When cubic K2SF6 in Fm-3m is calculated with HSE, the theoretical minimum direct band gap is 5.214 eV. We ran HSE on In2Ga2AsP2Sb in P2 and found that its theoretical minimum direct band gap is 0.613 eV. We ran HSE06+D3 on rhombohedral ZrSe2 (zirconium selenide) in R-3m and found that its theoretical minimum direct band gap is 1.851 eV. Measurements on ZrSe2 (P-3m1) find a smallest direct gap of 1.61 eV. We ran M06-2X on rhombohedral Bi2Te3 in R-3m (at 4.5 GPa) and found that its theoretical minimum direct band gap is 2.909 eV. When Bi2Te3 (R-3m) at ambient pressure is measured, the smallest direct gap is 0.18 eV. When tetragonal AgScSe2 (silver scandium selenide) in I-42d is calculated with HSE, the theoretical minimum direct band gap is 3.006 eV and the orientationally averaged effective hole mass (harmonic average) is 1.494 m0. We ran HSE12s on rhombohedral GeSb2Te4 in R3m (+2% biaxial strain in the (0001) plane, other dimensions held) and found that its theoretical minimum direct band gap is 0.405 eV. We ran optB86b-vdW on orthorhombic YInO3 (yttrium indium oxide) in Pnma (+1.5% shear strain between [001] and [010]) and found that its theoretical minimum direct band gap is 2.828 eV. We ran DFT-LDA on orthorhombic SnO2 (tin oxide) in Ima2 and found that its theoretical minimum direct band gap is 2.356 eV. In the lab, SnO2 (rutile, P42/mnm) shows a band gap of 3.5 eV. When orthorhombic tridymite (SiO2) in C2221 (-2% uniaxial strain along [001]) is calculated with HSE, the theoretical minimum direct band gap is 7.456 eV. In the lab, unstrained SiO2 (P42/mnm) shows an optical gap of 8.75 eV (single crystal, 290 K, optical absorption threshold). We ran HSE on rhombohedral Cd7S4Se3 in R3m and found that its theoretical minimum direct band gap is 1.614 eV. When wurtzite InP in P63mc is calculated with TASK, the theoretical minimum direct band gap is 1.862 eV. In the lab, InP (P63mc) shows a band gap of 1.42 eV (nanostructure, 300 K, photoluminescence). When tetragonal ordered Al2Sb0.5As0.5Bi in I-4 is calculated with HSE, the theoretical minimum direct band gap is 1.124 eV and the orientationally averaged effective hole mass (harmonic average) is 0.172 m0.